| Compound | Space group | Case | experiment | Method | Remark | Result |
|---|---|---|---|---|---|---|
| ordered W₀.₇₅Mo₀.₂₅ | #40 | - | - | optB88-vdW | doubtful: it includes the strain energy of another functional's geometry | formation enthalpy 0.09 eV atom⁻¹ |
| MoRe₂Ti | #225 | - | - | PET-OMat-S (machine-learned potential) | - | formation enthalpy -0.30 eV atom⁻¹ |
| SSeSi | #9 | - | - | r2SCAN | - | average of the 4 shortest interatomic distances from the Si site 2.214 angstrom |
| TaBiO5 | P4/n | - | - | PBEsol | doubtful: two programs disagree under PBEsol | ε_s 78.6 |
| AlAuSe₂ | #12 | - | - | HSE06 | - | theoretical bandgap 1.87 eV |
| KRbRuO2Cl4 | I-4m2 | - | - | HSE06 | - | theoretical bandgap 3.17 eV |
| MgO₃V | #63 | biaxial ε_∥ = +1.6%, (100) plane | - | revTPSS | - | net spin moment 0.20 μB per atom |
| Ba4Se3Te | I4/mmm | - | - | r²SCAN+D3(BJ) | - | lowest Γ-point phonon frequency excluding acoustic modes (imaginary reported as negative) 48.94 1/cm; mean high-frequency relative permittivity 4.953; long-wavelength index of refraction (isotropic average) 2.225; birefringence Δn (n_e − n_o) 0.000 |
| AlCuSSe | #8 | - | - | r²SCAN+SOC | - | formation enthalpy -0.73 eV atom⁻¹ |
| AlBNP | #26 | - | - | r2SCAN | - | volumetric mass density 3.205 g/cm3; mean nearest-neighbour distance 1.764 angstrom; a-axis lattice constant 2.674 angstrom; cell parameter along the b axis 5.598 angstrom; lattice parameter c 5.730 angstrom; average of the 2 shortest interatomic distances from the B site 1.555 angstrom |
| WRu2Ag | Ama2 | - | - | r²SCAN+SOC | - | formation enthalpy 0.36 eV atom⁻¹ |
| Ca2VI6 | P-31m | - | - | HSE06+D3 | - | net spin moment 0.33 μB per atom |
| AuGaSSe | #5 | - | - | PBEsol | - | polycrystalline longitudinal sound velocity 2.652 km/s; S-wave velocity of the polycrystalline material 1.254 km/s; elastic Debye temperature θ_D 144.9 K |
| ordered In₀.₈Al₀.₂P | #119 | - | In0.8Al0.2P (P63mc): band gap 1.8 eV (nanostructure, 300 K, broad cathodoluminescence peak assigned to the shell) | PBEsol+SOC | - | theoretical bandgap 0.87 eV |
| As₃BiIn₄ | #215 | - | - | AM05 | - | lowest Γ-point phonon frequency excluding acoustic modes (imaginary reported as negative) 38.64 1/cm |
| Lu4SnC2As | P-6m2 | - | - | r2SCAN | without LO-TO splitting | highest phonon wavenumber at q = 0 (without LO–TO splitting) 522 1/cm |